Crystal; Space group; System; Theory; Result; experimental value
tetragonal PdPb2; I4/mcm; (001) plane strained biaxially by +1%; r2SCAN+rVV10; "N(E) within ~0.2 eV of EF 0.470 states/eV per atom; energy relative to the unstrained structure 1.817 meV per atom; half-trace of the in-plane stress tensor (compression negative) 1.213 GPa"; -
tetragonal Mn3Fe3Co2; P-4m2; -; DFT (LDA); "N(E) within ~0.2 eV of EF 1.213 states/eV per atom; near-EF spin polarization 37.61 %; maximum atom-resolved spin moment 2.361 Bohr magnetons"; -
Mn2AlB2 MAB phase; -; -; SCAN; "N(E) within ~0.2 eV of EF 0.295 states/eV per atom; near-EF spin polarization 49.94 %; maximum atom-resolved spin moment 0.510 Bohr magnetons"; ordered moment 0.71 μB (for Mn, at 1.6 K, by neutron diffraction)
orthorhombic NbRu3Al2; Cmmm; ε_[001] = +2.4%, uniaxial; DFT-PBEsol; "N(E) within ~0.2 eV of EF 0.388 states/eV per atom; energy relative to the unstrained structure 7.274 meV per atom; stress along the uniaxial loading direction (positive for tension) 6.871 GPa"; -
orthorhombic Ni2GeSi; Pmn21; (010) plane strained biaxially by +1%; DFT-PBE; "N(E) within ~0.2 eV of EF 0.318 states/eV per atom; energy relative to the unstrained structure 1.757 meV per atom; half-trace of the in-plane stress tensor (compression negative) 2.252 GPa"; -
orthorhombic C2Si3; Imm2; -; LAK; N(E) within ~0.2 eV of EF 0.304 states/eV per atom; -
monoclinic Ta2TiVC4; P2/m; (010) plane strained biaxially by +2%; rev-vdW-DF2; N(E) within ~0.2 eV of EF 0.405 states/eV per atom; -
Ta4MoC5; R-3m; -; DFT-PBEsol; N(E) within ~0.2 eV of EF 0.357 states/eV per atom; -